First-principles data

Co2CaSrO4 [P4/mmm], superlattice, 1/1 stacking; PET-OMat-S (machine-learned potential); V/N: 13.1 A^3/atom
CaAlIn [P-4m2], 2 + 2 superlattice; PET-OMat-S (machine-learned potential); heat of formation: -0.34 eV/atom
Si2TeS3 [C2]; GLLB-SC; calculated electronic band gap: 3.79 eV
Al2CuS4, sheet; PBE+D3(BJ); a: 3.543 Å; ⟨d_NN⟩: 2.256 Å; vertical distance between the top and bottom atoms: 9.141 Å
Fe4RuPd [Cmme], superlattice, 2/2 stacking; MACE-MPA-0 (machine-learned potential); V/N: 13.2 A^3/atom
Li2Ag4SnGe [P4/nmm], 2 + 2 superlattice; DFT (PBEsol); mean density of states in a window of roughly ±0.4 eV centred on E_F: 0.239 states/eV per atom
AlGaNAs [P3m1]; MS2; mean density of states in a window of roughly ±0.4 eV centred on E_F: 0.129 states/eV per atom
B2TaNbO8 [I-4m2], superlattice, 1/1 stacking; DFT (PBEsol); calculated electronic band gap: 3.02 eV
ordered KCl0.5Br0.5 [R-3m]; DFT (PBEsol); m_e*: 0.39 m_0
ZnNiSb [F-43m]; rSCAN; calculated electronic band gap: 0.00 eV
FeCo2CSn [P4/mmm]; DFT-LDA; mean density of states in a window of roughly ±0.4 eV centred on E_F: 0.818 states/eV per atom; largest local spin magnetic moment μ_spin: 0.000 Bohr magnetons
BiSbSTe2, sheet, bilayer, 180° twist, Te on top of Te; PBE+D3(BJ); interlayer binding energy E_b of the two sheets: 0.241 J m-2
In2AlGaSb2As2 [Pc], 2 + 2 superlattice; optB88-vdW; calculated electronic band gap: 0.00 eV
Tl4EuSr [P-6m2], superlattice, 1/1 stacking; PW91+U; net magnetization: 1.19 μ_B/atom
Zr2TaNbN4 [Cm], 1 + 1 superlattice; r2SCAN meta-GGA; average distance d_avg from Ta to the 6 nearest atoms: 2.215 Å; average distance d_avg from Nb to the 6 nearest atoms: 2.234 Å
Li2Rb2SeS [Pmm2], superlattice, 3/3 stacking; PET-OMat-S (machine-learned potential); bulk modulus B_0: 22 GPa
Ti4Si2PbGe [Pmmm], 2 + 2 superlattice; DFT (PBE) (remark: doubtful: the cells may differ in a second way, such as a distortion that only some of them made, so their differences needn't come from the stated change); V/N: 17.2 A^3/atom
ZnSnSe2, sheet, two monolayers in the same orientation, selenium above zinc; DFT-LDA (remark: doubtful); ionization potential (IP): 6.48 eV
InBAl2Sb2AsP [Pmm2], superlattice, 1/1 stacking; MACE-MPA-0 (machine-learned potential); heat of formation: -0.01 eV/atom
LiAsSe2 [Cm]; GW (G0W0 from PBE); calculated electronic band gap: 0.63 eV; vs measured: LiAsSe2 (Cc): band gap 1.11 eV (powder)
Ge2NbSiC2Sn2 [P3m1], superlattice, 1/1 stacking; DFT (PBEsol); heat of formation: 0.56 eV/atom
TiCuNiAl [P4mm]; PET-OMat-S (machine-learned potential); bulk modulus B_0: 134 GPa
PdPtGe2 [Pmc2_1]; optB86b-vdW; mean density of states in a window of roughly ±0.4 eV centred on E_F: 0.292 states/eV per atom
CdCl2 (cadmium dichloride), sheet, two monolayers in the same orientation, chlorine above chlorine; r2SCAN+D3(BJ); interlayer binding energy E_b of the two sheets: 0.111 J m-2